r2SCAN predicts that CaNb2N2 (space group P-3m1, #164) has a ΔEf of -1.02 eV/atom.
r2SCAN+rVV10 predicts that Ba2AsP5 (space group Cm, #8) has an atomic volume of 25.2 Å^3/atom.
r2SCAN+rVV10 predicts that bismuth(III) selenide (space group R-3c, #167) (non-spin-polarized) has a ΔEf of -0.36 eV/atom. Experiment gives Bi2Se3 (R-3m) a formation enthalpy of -140.2 kJ/mol.
PBE gives Tl5Hf2F13 (space group C2/m) a ρ_calc of 6.10 g/cc and a cohesive energy (E_coh) of 4.72 eV/atom.
PBEsol, harmonic predicts that RbAgSe (space group P4/nmm) (element: Ag) has a minimum PBEsol ω_opt at Γ (< 0 if imaginary) of 33 cm^-1, a GGA-PBEsol frequency of the top Gamma-point phonon excluding the LO shift of 137 cm^-1, a min ωph(q) over cell-doubling q (PBEsol, < 0 if imaginary) of 20 cm^-1, a largest imaginary phonon frequency from PBEsol (shown as negative, 0 if none) of 0 cm^-1, a highest phonon frequency calculated with PBEsol of 149 cm^-1 and an average phonon frequency (PBEsol) of 85 cm^-1.
r2SCAN+rVV10 predicts that ThNTe (space group P4/nmm, #129) has a ΔEf of -1.60 eV/atom.
r2SCAN predicts that barium manganese fluoride (space group Cmc21, #36) has a theoretical smallest direct band-gap energy Eg,dir of 3.45 eV.
r2SCAN predicts that CaVSiO5 (space group Cc) has a ΔEf of -3.06 eV/atom.
HSEsol gives TlAlSe2 (space group I4/mcm, #140) a net magnetization of 0.00 μB per atom.
r2SCAN+U gives Mg4Ni2U2O11 (space group I4/mmm) a ΔEf of -2.83 eV/atom.
r2SCAN gives RbTlSeO3 (space group P-3m1, #164) a ρ_calc of 5.44 g/cc, a ΔE vs. competing phases of -1 meV/atom and a cohesive energy (E_coh) of 3.55 eV/atom.
r2SCAN gives NaBiMgIrO6 (space group R3, #146) an atomic volume of 12.3 Å^3/atom.
r2SCAN+rVV10 gives SrH3BO4 (space group Cc) a net magnetization of 0.00 μB per atom.
HSE06 predicts that silver(I) arsenate (space group R3c, #161) has a theoretical smallest direct band-gap energy Eg,dir of 1.58 eV, a ρ_calc of 6.46 g/cc and a ΔE vs. competing phases of -90 meV/atom. When Ag3AsO4 (P-43n) is measured, the optical gap is 1.55 eV (from a Tauc plot for direct transitions, at an unstated temperature, by diffuse reflectance, on a powder). When Ag3AsO4 (phase not stated) is measured, the density is 6.657 g/cm³ (298 K, cubic).
r2SCAN+rVV10 gives lead(II) fluoride (space group P4/nmm, #129) a ρ_calc of 8.87 g/cc, a ΔE vs. competing phases of 24 meV/atom and a cohesive energy (E_coh) of 4.19 eV/atom. In the lab, PbF2 (phase not stated) shows a density of 8.24 g/cm³ (298 K) and a cohesive energy of 3.53 eV per atom.
r2SCAN predicts that Ni2In-type calcium hydride has an atomic volume of 11.1 Å^3/atom. In experiments on CaH2 (Pnma), the volume is 12.23 Å³/atom (293 K, diffraction).
r2SCAN gives Cs2PaTaO6 (space group Fm-3m) a ΔEf of -2.98 eV/atom.
PBEsol+DMFT at 600 K with a fixed double counting gives antiperovskite Fe3PdN (double counting: fixed, kelvin: 600) a proportion of states on the magnetic ions at the poorer edge of the DMFT band gap, defined as 0 if the gap is absent or set by a broad band of 0.0 %.
r2SCANh gives CuAlPN3 (space group C2221, #20) a net magnetization of 0.00 μB per atom.
PBE predicts that Be3SiB2 (space group Pn-3m, #224) has a ΔEf of -0.01 eV/atom.
r2SCAN+U predicts that cubic potassium manganese fluoride has a ρ_calc of 3.39 g/cc and a ΔE vs. competing phases of -21 meV/atom. In the lab, KMnF3 (Pm-3m) shows a density of 3.395 g/cm³ (perovskite, pycnometry).
r2SCAN predicts that K2V4F13 (space group I4/mmm, #139) has an atomic volume of 13.1 Å^3/atom.
HSE06 gives BaPdCl4 (space group I4/mcm) a theoretical energy band gap of 2.67 eV.
r2SCAN+U predicts that Ba5Mo2Tc2O15 (space group P-3m1, #164) has a net magnetization of 0.00 μB per atom.